According to DFT-PBEsol, B2 LiHg (+1.5% uniaxial strain along [110]) has a mass per unit volume of 9.796 g/cm³, a mean NN distance of 2.836 angstrom, a shortest Li nearest-neighbour distance of 2.836 angstrom, a longest center-to-vertex distance in the Li coordination polyhedron of 2.841 angstrom and an average transverse strain of -0.579 %.
According to DFT (r2SCAN), Pt2HgTe3 (No. 164) has a mass per unit volume of 10.59 g/cm³, a mean NN distance of 2.682 angstrom, a lattice parameter a of 7.949 angstrom, a c-axis length of 5.578 angstrom and a mean bond length between the Te site and its 3 nearest neighbours of 2.660 angstrom.
According to r2SCAN+rVV10, SnSbBr (P3m1) has a mass per unit volume of 5.503 g/cm³, a mean NN distance of 2.940 angstrom, a lattice parameter a of 4.288 angstrom, a c-axis length of 6.070 angstrom and a mean bond length between the Sb site and its 3 nearest neighbours of 2.814 angstrom.
At the DFT-PBE level, Pb2HfNbO6 (No. 99) (at 9 GPa) shows a mass per unit volume of 9.734 g/cm³, a mean NN distance of 2.180 angstrom and a shortest Pb–X distance (X any atom) of 2.867 angstrom.
According to DFT-PBE, La2TiRuO6 (No. 123) has a mass per unit volume of 6.967 g/cm³, a mean NN distance of 2.117 angstrom, a lattice parameter a of 5.548 angstrom, a c-axis length of 4.047 angstrom and a mean bond length between the Ru site and its 6 nearest neighbours of 2.015 angstrom.
According to DFT-PBEsol, MoIn2B2 (Imm2) has a mass per unit volume of 7.554 g/cm³, a mean NN distance of 2.107 angstrom, a lattice parameter a of 3.263 angstrom, a b-axis length of 8.549 angstrom, a c-axis length of 5.473 angstrom and a mean bond length between the In site and its 7 nearest neighbours of 2.766 angstrom.
According to rev-vdW-DF2, PbMoS2Se2 (Cm) has a mass per unit volume of 6.369 g/cm³, a mean NN distance of 2.527 angstrom, a lattice parameter a of 11.94 angstrom, a b-axis length of 3.371 angstrom, a c-axis length of 6.955 angstrom and a β (conventional cell) of 101.9 deg.
At the DFT (r2SCAN) level, Rh2P (Fm-3m) shows a mass per unit volume of 9.408 g/cm³, a mean NN distance of 2.385 angstrom, a lattice parameter a of 5.509 angstrom and a mean bond length between the P site and its 8 nearest neighbours of 2.385 angstrom. When it is measured, the density is 9.367 g/cm³ (x-ray) and a = 5.505 Å (diffraction).
According to DFT-PBE, MgIn2SiO6 (No. 187) has a mass per unit volume of 5.315 g/cm³, a mean NN distance of 1.925 angstrom, a lattice parameter a of 3.413 angstrom, a c-axis length of 11.71 angstrom and a mean bond length between the Si site and its 5 nearest neighbours of 1.846 angstrom.
At the DFT-PBE level, cubic SrRuO3 (Pm-3m) shows a mass per unit volume of 6.276 g/cm³, a mean NN distance of 2.150 angstrom, a lattice parameter a of 3.971 angstrom and a mean bond length between the Ru site and its 6 nearest neighbours of 1.986 angstrom. In the lab, SrRuO3 (orthorhombic, Pnma) shows a density of 6.484 g/cm³.
At the DFT-PBEsol level, BaPb2Sb2 (Cmc21) shows a mass per unit volume of 7.596 g/cm³, a mean NN distance of 3.094 angstrom, a lattice parameter a of 4.811 angstrom, a b-axis length of 17.83 angstrom, a c-axis length of 8.106 angstrom and a mean first-shell distance at the Pb site of 3.474 angstrom.
According to DFT-PBE, TiPtPd2Ge2 (P2/m) has a mass per unit volume of 10.60 g/cm³, a mean NN distance of 2.646 angstrom, a lattice parameter a of 5.912 angstrom, a b-axis length of 4.035 angstrom, a c-axis length of 8.416 angstrom and a β (conventional cell) of 110.3 deg.
According to DFT-PBE, Ta2Sn (No. 194) has a mass per unit volume of 13.85 g/cm³, a mean NN distance of 2.810 angstrom, a lattice parameter a of 4.842 angstrom, a c-axis length of 5.677 angstrom and a mean bond length between the Sn site and its 11 nearest neighbours of 2.988 angstrom.
At the DFT-PBEsol level, InSc2N3 (P-3m1) shows a mass per unit volume of 5.880 g/cm³, a mean NN distance of 2.246 angstrom, a lattice parameter a of 3.218 angstrom, a c-axis length of 7.769 angstrom and a mean bond length between the In site and its 6 nearest neighbours of 2.308 angstrom.
According to DFT-PBE, In2AlBi3 (P3m1) has a mass per unit volume of 6.513 g/cm³, a mean NN distance of 2.867 angstrom, a lattice parameter a of 4.735 angstrom, a c-axis length of 11.60 angstrom and a mean bond length between the Bi site and its 4 nearest neighbours of 2.901 angstrom.
At the DFT-PBE level, Au4Cu2Pd3Sb3 (No. 156) shows a mass per unit volume of 10.51 g/cm³, a mean NN distance of 2.634 angstrom, a lattice parameter a of 4.285 angstrom, a c-axis length of 15.89 angstrom and a mean first-shell distance at the Sb site of 2.803 angstrom.
According to DFT-PBEsol, Ni3Cu (No. 139) has a mass per unit volume of 9.396 g/cm³, a mean NN distance of 2.463 angstrom, a lattice parameter a of 3.489 angstrom, a c-axis length of 6.957 angstrom and a mean bond length between the Cu site and its 12 nearest neighbours of 2.465 angstrom.
At the DFT-PBEsol level, CoNi3Ge2Si2 (No. 6) shows a mass per unit volume of 7.337 g/cm³, a mean NN distance of 2.288 angstrom, a lattice parameter a of 5.283 angstrom, a b-axis length of 3.264 angstrom, a c-axis length of 5.729 angstrom and a β (conventional cell) of 90.14 deg.
At the PBE+D3(BJ) level, Ge2S3Se (P3m1) shows a mass per unit volume of 4.441 g/cm³, a mean NN distance of 2.446 angstrom, a lattice parameter a of 3.455 angstrom, a c-axis length of 11.59 angstrom and a mean bond length between the Ge site and its 6 nearest neighbours of 2.455 angstrom.
At the DFT-PBEsol level, cubic germanium monotelluride shows a mass per unit volume of 6.488 g/cm³, a mean NN distance of 2.948 angstrom, a lattice parameter a of 5.896 angstrom and a mean bond length between the Te site and its 6 nearest neighbours of 2.948 angstrom. In experiments on it, the density is 6.14 g/cm³ (halite) and a = 6.01 Å (rocksalt).
According to DFT-PBEsol, Hg2AsBr (P3m1) has a mass per unit volume of 8.464 g/cm³, a mean NN distance of 2.743 angstrom, a lattice parameter a of 4.126 angstrom, a c-axis length of 7.399 angstrom and a mean first-shell distance at the Br site of 2.720 angstrom.
At the DFT-PBEsol level, CoAuNi2Si4 (Pm) shows a mass per unit volume of 7.873 g/cm³, a mean NN distance of 2.292 angstrom, a lattice parameter a of 5.237 angstrom, a b-axis length of 3.438 angstrom, a c-axis length of 5.689 angstrom and a β (conventional cell) of 90.66 deg.
At the DFT-PBEsol level, Nb2ZrPdSi4 (No. 6) shows a mass per unit volume of 6.541 g/cm³, a mean NN distance of 2.487 angstrom, a lattice parameter a of 4.973 angstrom, a b-axis length of 3.678 angstrom, a c-axis length of 6.885 angstrom and a β (conventional cell) of 91.88 deg.
According to DFT-PBE, GaAl6Sb7 (No. 160) has a mass per unit volume of 4.254 g/cm³, a mean NN distance of 2.697 angstrom, a lattice parameter a of 4.406 angstrom, a c-axis length of 75.50 angstrom and a mean bond length between the Sb site and its 4 nearest neighbours of 2.698 angstrom.
According to DFT (r2SCAN), NaCl-type mercuric telluride has a mass per unit volume of 9.622 g/cm³, a mean NN distance of 3.048 angstrom, a lattice parameter a of 6.096 angstrom and a mean bond length between the Hg site and its 6 nearest neighbours of 3.048 angstrom. In the lab, HgTe (F-43m) shows a density of 8.079 g/cm³ (single crystal, 290 K).
According to DFT (LDA), Ba2BiTaO6 (P4/mmm) has a mass per unit volume of 8.232 g/cm³, a mean NN distance of 2.235 angstrom, a lattice parameter a of 4.242 angstrom, a c-axis length of 8.526 angstrom and a mean bond length between the Ba site and its 12 nearest neighbours of 3.007 angstrom.
According to DFT-PBEsol, ordered Sr0.5Ba0.5HfO3 (No. 123) has a mass per unit volume of 8.019 g/cm³, a mean NN distance of 2.224 angstrom, a lattice parameter a of 4.125 angstrom, a c-axis length of 8.249 angstrom and a mean bond length between the Ba site and its 12 nearest neighbours of 2.943 angstrom.
At the DFT-PBE level, HfTa2 (Fd-3m) shows a mass per unit volume of 14.88 g/cm³, a mean NN distance of 2.933 angstrom, a lattice parameter a of 7.843 angstrom and a mean bond length between the Ta site and its 6 nearest neighbours of 2.773 angstrom.
According to DFT (r2SCAN), NaCl-type tin antimonide (+1% biaxial strain in the (001) plane) has a mass per unit volume of 6.774 g/cm³, a mean NN distance of 3.064 angstrom, a shortest Sb nearest-neighbour distance of 3.064 angstrom, a longest center-to-vertex distance in the Sb coordination polyhedron of 3.101 angstrom and an out-of-plane strain normal to (001) of -0.203 %. In the lab, unstrained SnSb (B1, Fm-3m) shows a density of 6.94 g/cm³.
At the DFT-PBE level, WVO4 (Cmmm) shows a mass per unit volume of 7.598 g/cm³, a mean NN distance of 1.968 angstrom, a lattice parameter a of 6.646 angstrom, a b-axis length of 6.855 angstrom, a c-axis length of 2.866 angstrom and a mean bond length between the V site and its 6 nearest neighbours of 1.998 angstrom.
At the DFT-PBE level, LaLuCu2O4 (No. 12) shows a mass per unit volume of 6.376 g/cm³, a mean NN distance of 1.951 angstrom, a lattice parameter a of 11.60 angstrom, a b-axis length of 3.630 angstrom, a c-axis length of 6.346 angstrom and a β (conventional cell) of 100.1 deg.
According to DFT-PBE, zinc-blende cadmium telluride (-0.8% uniaxial strain along [001]) has a mass per unit volume of 5.567 g/cm³, a mean NN distance of 2.854 angstrom, a shortest Te nearest-neighbour distance of 2.854 angstrom, a longest center-to-vertex distance in the Te coordination polyhedron of 2.854 angstrom and an average transverse strain of 0.314 %. In experiments on unstrained CdTe (F-43m), the density is 5.86 g/cm³ (300 K).